## chalcopyrite magnesium silicon diphosphide
SevenNet-l3i5 (machine-learned potential) results
compression modulus: 69 GPa

## La3Ge2N3O4 (No. 119)
PET-OMAD-S (machine-learned potential) results
compression modulus: 202 GPa

## body-centered cubic arsenic
PBE+D3 results
compression modulus: 84 GPa
measured: As (R-3m): bulk modulus = 41.2 GPa (single crystal, single-crystal X-ray diffraction in helium at room temperature)

## CSi3 (No. 115)
MACE-MPA-0 (machine-learned potential) results
remark: doubtful: it relaxed to a cell whose proportions differ from the given one's by over 8%
compression modulus: 110 GPa

## TiNb5CN5 (No. 99)
PET-OMat-S (machine-learned potential) results
compression modulus: 279 GPa

## In4NSb3 (No. 115)
PET-MAD-S 1.6 (machine-learned potential) results
compression modulus: 55 GPa

## Hg3SeTe2 (P3m1), on the lattice of Cd3SeTe2
PBE results
compression modulus: 41 GPa

## Li4Mg2PbSn (R-3m)
SevenNet-l3i5 (machine-learned potential) results
compression modulus: 35 GPa

## GeVCSn (No. 156)
PET-OMat-S (machine-learned potential) results
compression modulus: 65 GPa

## Zn3SSe2 (No. 119)
SevenNet-0 (machine-learned potential) results
compression modulus: 62 GPa

## 4H-Cu (P63/mmc)
SevenNet-l3i5 (machine-learned potential) results
compression modulus: 158 GPa
measured: Cu (Fm-3m): bulk modulus = 140 GPa (293 K, soft)

## RuGa (No. 221), in the unit cell of RuSi
r²SCAN results
compression modulus: 340 GPa

## InGa3Te4 (P3m1), on the lattice of InGa3Se4
PBE+D3(BJ) results
compression modulus: 70 GPa

## Ga2AlNP2 (No. 156)
PBEsol results
compression modulus: 98 GPa

## YIn2N3 (P-3m1)
PBE results
compression modulus: 156 GPa

## zinc-blende cadmium(II) selenide
PBEsol results
compression modulus: 53 GPa
measured: CdSe (P63mc): bulk modulus = 53.2 GPa (ultrasonics)

## theta-Ga2Cu (No. 123)
PBEsol results
compression modulus: 83 GPa

## cubic calcium metastannate
LAK results
compression modulus: 170 GPa
measured: CaSnO3 (Pnma): bulk modulus = 163 GPa (high-pressure diffraction)

## InGaAlN3 (No. 156)
PET-MAD-S 1.6+D3(BJ) (machine-learned potential) results
compression modulus: 180 GPa

## Li2Cu2SnS4 (I-42m)
PET-OMat-S (machine-learned potential) results
compression modulus: 44 GPa

## GaBN2 (No. 156)
PET-OMAD-S (machine-learned potential) results
compression modulus: 241 GPa

## Zn2SnGeO6 (No. 146)
MACE-MPA-0 (machine-learned potential) results
compression modulus: 184 GPa

## NaZn2 (No. 191)
PET-OMAD-S (machine-learned potential) results
compression modulus: 33 GPa

## Fe2RuNi (No. 123)
PET-OMat-S (machine-learned potential) results
remark: not the ground state
compression modulus: 155 GPa